| Crystal | Symmetry | System | Functional | Result | lab value |
|---|---|---|---|---|---|
| KTl2Bi (110) surface | Fm-3m | 8.6 Å film | PET-MAD-S 1.6 (machine-learned potential) | specific surface energy 0.25 J m-2 | - |
| Ba2PtH6 (110) surface | Cmce | 5.4 Å film | GGA-PBEsol | ionization potential (IP) 3.69 eV | - |
| ordered In0.4Ga0.6P0.4As0.6 | Cm | - | PBE+D3(BJ) | volume per atom 24.1 A^3/atom | - |
| GeSi2 | P-3m1 | Ga atom occupying a Ge lattice site, under +1% of biaxial strain in the (0001) plane ({111} on the underlying cubic axes), 1 in 8 | SevenNet-0 (machine-learned potential) | substitution energy E_sub 0.15 eV | - |
| RuCoSi2 | - | (001) slab, about 9 Å thick, with Pd for the outermost Ru | LDA | average DOS within approximately ±0.2 eV of the Fermi level 0.637 states/eV per atom | - |
| α-quartz SiO2 (0001) surface | P3_221 | 7.3 Å film | HSE06@PBE | computed lowest direct bandgap 5.582 eV | bulk SiO2 (P42/mnm): optical gap = 8.75 eV (single crystal, 290 K, optical absorption threshold) |
| Ge5Si | P6_3mc | neutral interstitial Li atom, 48-atom cell | GGA-PBE | maximum host-atom displacement 0.070 Å | - |
| ordered Sn0.75Ge0.25O2 | Immm | F atom occupying an O lattice site (site 3 of 3), 1 in 16 | AM05 | computed maximum gap around the Fermi energy 0.553 eV; computed electronic gap between occupied and empty levels 0.000 eV | - |